| Formula | Symmetry | System | Functional | Remark | Result | expt. |
|---|---|---|---|---|---|---|
| orthorhombic Ag₂PdSn | #59 | (1 0 0) surface plane, slab thickness = 9.3 Å | DFT-LDA | - | specific surface energy 1.1 J m-2 | - |
| δ-AuSn | P63/mmc | (11-20) surface, 6.5 Å film | DFT (PBE) | doubtful: it includes the strain energy of another functional's geometry | specific surface energy 0.6 J m-2 | - |
| Zr2SiGe | Pmn21 | - | DFT (PBE) | doubtful: it includes the strain energy of another functional's geometry | enthalpy of formation -0.9 eV per atom | - |
| WMoSSe3 | P3m1 | neutral Mo-on-W antisite, 24-atom cell | rev-vdW-DF2 | - | average outward displacement of the defect's nearest neighbors -0.003 Å; maximum host-atom displacement Δr_max 0.006 Å | - |
| cubic WO₃ | #221 | neutral O vacancy defect, cell size N_atoms = 32 | DFT (PBE) | doubtful: the moment doesn't fit the electron count, so bands are partly filled on this k-mesh | net spin magnetization integrated over the cell 0.667 μ_B; maximum local spin moment 0.061 μ_B | - |
| cubic La₃YAl₄O₁₂ | #229 | - | DFT (PBEsol) | - | volume per atom 11 Å3/atom | - |
| tetragonal ordered Si₁.₅Ge₀.₅C | #119 | (1 0 0) surface plane, slab thickness = 6.5 Å | r2SCAN meta-GGA | - | nearest-neighbor distance averaged over all atoms 1.931 Å; film thickness measured between the outermost atomic centers 5.683 Å; minimum atomic pair distance r_min 1.818 Å | - |
| hexagonal ZrWC₂ | #187 | (112̄0) surface plane, slab thickness = 4.6 Å | DFT (PBEsol) | - | nearest-neighbor distance averaged over all atoms 2.077 Å; film thickness measured between the outermost atomic centers 3.178 Å; minimum atomic pair distance r_min 1.980 Å | - |
| rhombohedral W₃CrMo₂N₆ | #146 | - | DFT (PBEsol) | - | volume per atom 10 Å3/atom | - |
| Co3Ru | P63/mmc | (0001) surface, 8.0 Å film | DFT (PBE) | - | WF 5.1 eV | - |
| tetragonal KAlF₄ | #119 | substitutional Sr impurity at the K site, 1 of 8 replaced | r2SCAN+rVV10 | - | substitution energy E_sub 1.0 eV | - |
| rhombohedral CdSiAs₂ | #160 | (112̄0) surface plane, slab thickness = 6.1 Å | DFT (PBEsol) | - | specific surface energy 0.4 J m-2 | - |
| TiPtNiAl3 | Amm2 | (010) surface, 7.8 Å film | DFT (PBEsol) | - | specific surface energy 1.9 J m-2 | - |
| Ge5Sn3 | Pm | Ga substituting for Sn (site 3 of 3), 8.33% Ga | DFT (PBEsol) | - | unit cell dimension a 6.961 Å; lattice parameter b 4.199 Å; lattice constant c 7.291 Å; average distance from the impurity site to the 4 nearest atoms 2.476 Å; volume change per atom -1.577 % | - |
| tetragonal ZrAl₃ | - | - | DFT (PBE) | doubtful: it relaxed to a cell whose proportions differ from the given one's by over 8% | volume per atom 17 Å3/atom | volume 17.28 Å³/atom (diffraction) |
| Ga | - | (010)-oriented film, thickness t ≈ 12 Å | PBE+D3(BJ) | - | calculated band-gap energy 0.0 eV | - |